Computed values

* Hf2PTe2, freestanding sheet: WC work function 4.9 eV
* LuIn2Al in P4/mmm: DFT (PBE) volume 22 Å³/atom
* ordered LiTa0.5Nb0.5O3 in #146: HSE06@PBE calculated band gap 5.5 eV
* Al2CaO6Zr in #44: DFT (PBEsol) calculated band gap 3.6 eV
* ordered TiTa0.5Nb0.5N2 in #160, +1.6% biaxial strain in the (0001) plane, other dimensions held: DFT (PBEsol) density of states within about 0.2 eV of the Fermi level 0.448 states/eV per atom, energy relative to the unstrained cell 10.37 meV/atom, mean in-plane stress, positive in tension 10.35 GPa
* ordered Mg0.5Cd0.5SnS2 in #65, at 6 GPa: LAK density of states within about 0.2 eV of the Fermi level 0.122 states/eV per atom
* Cu3Ni3Sn2 in #25, +4.5% shear strain between [010] and [001]: DFT (PBEsol) density of states within about 0.2 eV of the Fermi level 0.545 states/eV per atom
* ordered MgGe0.5Si0.5N2 in #7: HSE06@PBE calculated band gap 4.8 eV
* AgAu3O8 in #38: AM05 calculated band gap 0.0 eV
* NiAs-type MoN in P63/mmc, +1% uniaxial strain along [1-100]: DFT-LDA volume 10 Å³/atom [measured: unstrained MoN (P63mc): volume = 10.01 Å³/atom (diffraction)]
* La2TiVO6 in Fm-3m: r2SCAN meta-GGA (remark: doubtful: two programs disagree under PBEsol) largest spin moment on one atom 2.109 μB
* O12Sn3Sr4Zr in #47, at 2 GPa: r2SCAN meta-GGA (remark: doubtful) hole mass (harmonic mean over directions) 1.123 m_e
* AgCl6Cs2Y in #225: AM05 calculated smallest direct gap 4.204 eV
* Ca2OsH6 in Fm-3m, +1% biaxial strain in the (110) plane: r2SCAN meta-GGA energy relative to the unstrained cell 0.665 meV/atom, mean in-plane stress, positive in tension 1.298 GPa
* Br6GdNa3 in #146, +0.75% uniaxial strain along [0001]: HSEsol calculated band gap 5.4 eV
* cuprite Cu2O: DFT-LDA electron effective mass 0.95 m_e [measured: electron mass = 0.99 m_e (cuprite)]
* LuO6Y3 in #146, +3.6% biaxial strain in the (0001) plane: DFT (PBE) lattice constant a 5.971 Å, lattice constant c 14.64 Å, density 5.928 g/cm³, mean distance to the nearest neighbour 2.278 Å, shortest distance from Y to its first shell of neighbours 2.285 Å, longest distance from Y to its first shell of neighbours 2.382 Å
* BiHgO2 in #194, at 1.5 GPa: BLYP calculated band gap 0.0 eV
* alpha-AgAlO2, -1.2% uniaxial strain along [0001]: PET-OMat-S (machine-learned potential) energy relative to the unstrained cell 2.142 meV/atom, uniaxial stress, positive in tension -5.116 GPa
* Ba2ZnOsO6 in Fm-3m, at 3 GPa: DFT (PBEsol) volume 13 Å³/atom
* Al6Cu2NiRu3 in #65: rev-vdW-DF2 density of states within about 0.4 eV of the Fermi level 0.291 states/eV per atom
* Be3SSe3Zn in #160: DFT (PBE) electron effective mass 0.42 m_e
* InGa2AlO6 in Cm, +1.5% biaxial strain in the (100) plane: DFT (PBE) volume 12 Å³/atom
* AlBNP in #156, -1% biaxial strain in the (0001) plane: DFT-LDA calculated smallest direct gap 1.290 eV